When V_{Te}^0 (6-fold site) in a sheet of GeIn2Te4 (vs. pure elements, 28 atoms/cell) is calculated with PBEsol (remark: doubtful: the cell's symmetry or starting geometry may have kept it from a lower structure), the energy of formation is 1.3 eV.
When V_{O}^0 (next to 1 Ga and 2 Sc) in ScGaO3 (No. 8) (30-site supercell) is calculated with PBE0+D3(BJ)-ATM, the calculated max. energy gap near EF is 3.578 eV and the calculated E_LUMO − E_HOMO is 3.578 eV.
When the (010) face of Nb2TiN3 (No. 63) (7.6 Å slab) is calculated with PET-OMAD-S (machine-learned potential), the surface energy σ is 2.0 J/m^2.
We ran LDA on V_{Al}^0 in AlInYN3 (No. 156) (24-site supercell) (remark: doubtful: the moment doesn't fit the electron count, so bands are partly filled on this k-mesh) and found that its net spin magnetic moment per cell is 1.25 μ_B and its highest spin moment of any atom is 0.140 μ_B.
We ran PBEsol on Bi2In2Ni3 (No. 12) and found that its DOS within ~0.2 eV of EF is 0.494 states/eV per atom.
We ran PBE on TaScSrBaO6 (No. 216) and found that its heat of formation is -3.2 eV atom⁻¹.
We ran PBE+D3(BJ) on a two-dimensional structure of ordered Hf0.5Zr0.5SSe (No. 10) (1 ML) and found that its electron affinity (EA) is 5.2 eV.
We ran r²SCAN+rVV10 on V_{Mg}^0 in half-Heusler SnAuMg (vs. pure elements, 24 atoms/cell) (remark: doubtful: it includes the strain energy of another functional's geometry) and found that its energy of formation is 2.1 eV.
When a Bi-on-Ir substitution in rutile iridium oxide (1 in 8) is calculated with PBE (remark: doubtful: it includes the strain energy of another functional's geometry), the substitution energy E_sub is 1.1 eV.
When Sb substituting for S (next to 4 Zn) in HgZn3S2Se2 (Amm2) (12.5% Sb) is calculated with HSE06, the calculated max. energy gap near EF is 1.340 eV.
In experiments on In4Te3 (Pnnm), the formation enthalpy is -235.5 kJ/mol, or -0.3487 eV/atom (powder, 298.15 K, bomb calorimetry of the reaction with Te to InTe). We ran LDA on In4Te3 (No. 166) (remark: doubtful: it includes the strain energy of another functional's geometry) and found that its heat of formation is -0.3 eV atom⁻¹.
We ran PBE0@PBE on the (101) face of CdCaF4 (No. 123) (6.4 Å slab) and found that its E_vac − E_VBM is 10.1 eV.
When monoclinic Nb6C5 (C2/m) is calculated with AM05, the DOS within ~0.4 eV of EF is 0.341 states/eV per atom.
We ran PBEsol on the (100) face of ferroelectric orthorhombic HfO2 (10.4 Å slab) and found that its average nearest-neighbour interatomic distance is 1.994 Å, its geometric slab thickness excluding atomic radii is 10.11 Å and its shortest interatomic contact is 1.952 Å.
When the (11-20) face of ordered Sc0.5Al0.5N (No. 156) (8.4 Å slab) is calculated with PBEsol, the E_vac − E_VBM is 4.3 eV.
We ran PBE+D3(BJ) on AlCuI4 (No. 12) and found that its softest optical mode frequency at q = 0 (negative if unstable) is 30.46 cm^-1.
When Sc2AsPO8 (I-4m2) is calculated with PBE, the B0 is 142 GPa.
We ran PBEsol on a neutral Co vacancy (next to 6 Co, 3 Ge and 4 Si) in Co2GeSi (P21) (32-atom cell, from the pure elements) and found that its energy of formation is 1.3 eV.
When Li12Cl9IBr2 (No. 12) is calculated with LDA, the CBM effective mass is 0.43 m_0.
When W3NbSeS3Te4 (No. 6) is calculated with PBE+D3(BJ), the energy relative to the composition-weighted average of NbW3Se4Te4 and NbW3S4Te4 in their Pm forms is -3.903 meV per atom.
We ran rSCAN on the (010) surface of TiNiAl4 (Amm2) (7.8 Å film) and found that its vacuum work function is 4.3 eV.
We ran PBE on the (10-10) face of PtMnTe2 (No. 164) (14.8 Å slab) and found that its surface energy σ is 0.3 J/m^2.
We ran MACE-MPA-0+D3(BJ) (machine-learned potential) on Sb_{Se} (site 2 of 4) in ordered W0.5Mo0.5Se2 (No. 164) (site fraction 1/24) and found that its substitution energy E_sub is 1.8 eV.
Measurements on Sn4Au (η, Aea2) find a formation enthalpy of -38.7 kJ/mol (273 K). When eta-Sn4Au (No. 68) is calculated with PBEsol, the heat of formation is -0.1 eV atom⁻¹.
When Hf_{Si}^0 (site 2 of 2) in ordered Hf0.5Zr0.5SiO4 (No. 119) (vs. pure elements, 36 atoms/cell) is calculated with LDA, the energy of formation is 1.5 eV.
We ran r²SCAN on neutral antisite vanadium on the sodium sublattice (site 1 of 2) in VNa3O4 (No. 121) (32-atom supercell at +2.4% equibiaxial strain parallel to (001), pure elements as reservoirs) (remark: doubtful: it includes the strain energy of another functional's geometry) and found that its energy of formation is 1.9 eV.
When MnZrSrBaO6 (No. 47) is calculated with PW91 (remark: not the ground state), the total magnetic moment per atom is 0.3 μB/atom.
We ran LDA on the (10-10) surface of MgS (P63mc) (6.9 Å film) and found that its electron affinity (EA) is 3.4 eV.
We ran PBEsol on V2RuFe (P4/mmm) and found that its softest optical mode frequency at q = 0 (negative if unstable) is 137.7 cm^-1.
We ran PBE on a two-dimensional structure of Ge2Sb2S5 (No. 164) (N = 2 layers) and found that its calculated band gap is 0.5 eV.
When WMoTe2S2 (P3m1) is calculated with LAK, the calculated band gap is 0.7 eV.
When Cd4MgZn3Te8 (I-4m2) is calculated with r²SCAN (remark: doubtful: it includes the strain energy of another functional's geometry), the energy relative to the composition-weighted average of CdZnTe2 and CdMgTe2 in their P-4m2 forms is 3.549 meV per atom.